Simulation summary

compound  symmetry  system  functional  remark  calculated band gap [eV]  experiment
SnSi2O6  C222  at 12 GPa  PBE  -  2.28  -
CuAu-ordered GaAlN2  P-4m2  -1% biaxial strain in the (110) plane  HSE06@PBE  -  4.00  -
ordered Sn0.5Ge0.5Se  No. 6  -  LDA  -  0.00  -
Sc2Al3BN6  No. 156  -  GW (G₀W₀@PBE)  -  3.30  -
AgPO3  R3m  -  HSE06@PBE  -  3.04  -
BAl7N8  No. 6  -  HSE06@PBE  -  5.66  -
CaMgAsBr  Pmm2  at 3 GPa  PBE  -  0.00  -
lonsdaleite (C)  P63/mmc  at 4 GPa  PBE0@PBE  -  4.96  C (diamond, Fd-3m) at ambient pressure: band gap 5.45 eV (298 K)
intermetallic IrCu2Al3  No. 65  +1.2% (001) biaxial strain  PBEsol  -  0.00  -
SnBiSbSe4  -  sheet  LDA  -  0.40  -
SnGeSi2O8  No. 44  [010] axis strained by +1.5%, remaining dimensions unchanged  HSE06@PBE  -  4.53  -
molybdenum selenide (MoSe2)  -  two-dimensional structure, uniaxial strain εxx = +0.5%, x ∥ shortest lattice vector  HSE03  -  1.72  -
rhombohedral BaTiO3  No. 160  +1% uniaxial deformation along [0001]  HSE06  -  4.05  unstrained BaTiO3 (P4mm): band gap 3.2 eV
WMo3Se2Te6  Pm  +0.5% biaxial strain in the (001) plane  HSE06@PBE  -  1.11  -
Ta2Nb3N5  C2/m  at 12 GPa  PBEsol  -  0.00  -
tungsten nitride (W2N)  No. 162  -  r2SCAN  -  0.00  -
indium gallium zinc oxide (InGaZnO4)  No. 74  -  HSE06@PBE  -  3.25  InGaZnO4 (R-3m): band gap 3.27 eV (powder, optical gap)
Pb2SnSe2Te  Imm2  -  PBEsol  doubtful: the gap is so narrow that the bands may be crossed or inverted  0.04  -
α-Ge3N4  -  -  HSE06@PBE  -  3.71  -
Li2NbAsO6  No. 146  [0001] axis strained by +3%, remaining dimensions unchanged  PBEsol  -  2.89  -
hafnium tin oxide (Hf3SnO8)  No. 115  external pressure of 12 GPa  HSE03  -  3.95  -
Al5GaN6  P31m  -4.5% uniaxial strain along [0001]  MS2  -  3.95  -
BiSbSe3  -  two-dimensional structure  PBEsol  -  0.59  -
ordered Ga0.75Al0.25P  No. 25  -  GW (G₀W₀@PBE)  -  2.13  -
MoSSe  No. 186  -  optB88-vdW  -  0.81  MoSSe (P3m1): optical gap 1.68 eV (film, 1 layer, photoluminescence)
indium gallium aluminum phosphide (InGaAlP3)  No. 8  Cm configuration, 71% heteroatomic pairs  PBE  -  1.47  -
Ge2SSe  Pmc21  -1.5% biaxial strain in the (001) plane  PBE0@PBE  -  1.67  unstrained Ge2SSe (alloy, Pnma): band gap 1.28 eV (optical absorption)
InGa3As2Sb2  No. 35  +2% (001) biaxial strain  PBE+D3  -  0.00  -
Mg4SnGeSi2N8  No. 1  -  HSE06@PBE  -  4.06  -
Ta2S5  Cmmm  at 1.5 GPa  revTPSS  -  0.00  -
TiSi2O6  No. 5  +2% uniaxial deformation along [010]  PBEsol  -  4.26  -
H2CdO2  Cm  +2% uniaxial strain along [100], other dimensions held  HSE06@PBE  -  3.21  H2CdO2 (P-3m1): band gap 4.45 eV (nanostructure, 40 nm, optical absorption)